DFT results

| formula | space group | case | experiment | functional | remark | result |
|---|---|---|---|---|---|---|
| RbKOsO₂F₄ | Cm, No. 8 | 8 GPa | - | hybrid DFT (HSE06) | - | calculated smallest direct gap 3.192 eV |
| ordered HgS₀.₆Se₀.₄ | Cm, No. 8 | +2.4% [010] uniaxial strain, lateral dimensions fixed | - | PBE0 | - | calculated smallest direct gap 0.610 eV |
| Sr2ZrTiO6 | Fm-3m | - | - | DFT (r2SCAN) | - | calculated smallest direct gap 2.913 eV |
| CsGaSe₃ | Cc, No. 9 | [100]–[010] shear strain: +4.5% | CsGaSe3 (P21/c): optical gap = 2.17 eV (at an unstated temperature, by diffuse reflectance, on a powder) | DFT (PBEsol) | - | calculated smallest direct gap 1.732 eV |
| Li₂MoSe₄ | Fd-3m, No. 227 | - | - | hybrid DFT (HSE06) | - | calculated smallest direct gap 1.019 eV; hole mass (harmonic mean over directions) 0.472 m_e |
| BaPbHf₂O₆ | Fm-3m, No. 225 | - | - | DFT (PBEsol) | - | calculated smallest direct gap 3.116 eV |
| C₈H₁₀BrNO | P-1, No. 2 | - | - | GW (G0W0@r²SCAN) | - | calculated smallest direct gap 5.525 eV |
| Cu4P3S4 | P-1 | on the lattice of Cu4P3Se4 | - | DFT (r2SCAN) | - | calculated smallest direct gap 1.448 eV |
| ScGe₂SbTe₅ | P3m1, No. 156 | - | - | M11 | - | calculated smallest direct gap 3.833 eV |
| brookite TiO₂ | - | - | band gap = 3.2 eV (brookite, approximate) | WC | - | calculated smallest direct gap 2.294 eV |
| C6H3Cl3 | C2/c | -2.4% biaxial strain in the (001) plane | - | GW (G0W0@r²SCAN) | - | calculated smallest direct gap 6.383 eV |
| PS₂ | C2/m, No. 12 | - | - | HSE06+D3 | - | calculated smallest direct gap 2.159 eV |
| C₂₄H₁₅F₆O₈SbS₈ | P-1, No. 2 | - | - | rVV10 | doubtful: the gap is so narrow that the bands may be crossed or inverted | calculated smallest direct gap 0.090 eV |
| SrTaNO₂ | Ima2, No. 46 | under biaxial strain of -1.5% in the (001) plane | unstrained SrTaNO2 (I4/mcm): band gap = 2.1 eV | CAM-B3LYP | - | calculated smallest direct gap 4.562 eV |
| langasite-type La₃Ga₅SnO₁₄ | - | under biaxial strain of -3% in the (0001) plane, other dimensions fixed | unstrained La3Ga5SnO14 (langasite family, P321): band gap = 4.6 eV | hybrid DFT (HSE06) | - | calculated smallest direct gap 5.573 eV; energy relative to the unstrained cell 24.17 meV/atom; mean in-plane stress, positive in tension -10.00 GPa |
| Cu₂CdGeSe₂Te₂ | C2, No. 5 | under biaxial strain of -1.6% in the (010) plane | - | hybrid DFT (HSE06) | - | calculated smallest direct gap 0.819 eV; energy relative to the unstrained cell 3.025 meV/atom; mean in-plane stress, positive in tension -1.051 GPa |
| Hf₂GeSiO₈ | P-4m2, No. 115 | under biaxial strain of +0.5% in the (001) plane | - | mBJ | - | calculated smallest direct gap 4.787 eV |
| MoO₃-II | - | - | MoO3 (orthorhombic alpha-MoO3, Pnma): smallest direct gap = 3.2 eV (nanostructure, diffuse reflectance spectroscopy) | hybrid DFT (HSE06) | - | calculated smallest direct gap 4.135 eV; median energy of the optical transitions 7.113 eV |
| InGaZnO₄ | R3m, No. 160 | - | InGaZnO4 (R-3m): band gap = 3.27 eV (powder, optical gap) | DD-RSH-CAM | - | calculated smallest direct gap 4.331 eV |
| Mg₄In₂AsPN₈ | Pm, No. 6 | - | - | hybrid DFT (HSE06) | - | calculated smallest direct gap 3.152 eV |
| GaB₄As₃PSb | P1, No. 1 | under biaxial strain of -1% in the (100) plane | - | BLYP | - | calculated smallest direct gap 1.865 eV |
| CuAgCdSiSe₂Te₂ | P1, No. 1 | - | - | hybrid DFT (HSE06) | - | calculated smallest direct gap 1.219 eV |
| SiSe2 | P-3m1 | +2.25% biaxial strain in the (0001) plane | - | DFT-LDA | - | calculated smallest direct gap 1.068 eV |
| Cd₂SnS₂Te | P3m1, No. 156 | in the Pb₂SnS₂Te lattice | - | TASK | doubtful: a control may not isolate what it is meant to, or may not be quite as described | calculated smallest direct gap 0.940 eV |
| CsGaTe₂ | Ama2, No. 40 | - | - | DFT (PBEsol) | - | calculated smallest direct gap 1.317 eV |
| ordered In₀.₂₅Al₀.₇₅S | P6₃mc, No. 186 | under biaxial strain of +1% in the (0001) plane | - | HSE06+D3 | - | calculated smallest direct gap 3.051 eV; energy relative to the unstrained cell 1.783 meV/atom; mean in-plane stress, positive in tension 1.239 GPa |
| C₂₀H₁₀N₂ | P-1, No. 2 | - | - | DD-RSH-CAM | - | calculated smallest direct gap 2.231 eV |
| LaBi₂O₄Cl | P4/mmm, No. 123 | in the TmBi₂O₄Cl lattice | unstrained LaBi2O4Cl (P21/c): band gap = 2.79 eV (powder, optical absorption edge) | DFT (r2SCAN) | - | calculated smallest direct gap 2.151 eV |
| LaScAl₂O₆ | P4/mmm, No. 123 | 3 GPa | - | hybrid DFT (HSE06) | - | calculated smallest direct gap 4.112 eV |
| Ge₃TeSeS₄ | - | two-dimensional crystal | - | DFT (PBEsol) | doubtful: the gap is so narrow that the bands may be crossed or inverted | calculated smallest direct gap 0.538 eV |
| C₆H₄ClNO | P2₁, No. 4 | under biaxial strain of -1% in the (100) plane | - | r²SCAN+D3(BJ) | - | calculated smallest direct gap 0.866 eV |
| WMo3S2Se6 | P3m1 | - | - | hybrid DFT (HSE06) | - | calculated smallest direct gap 1.370 eV |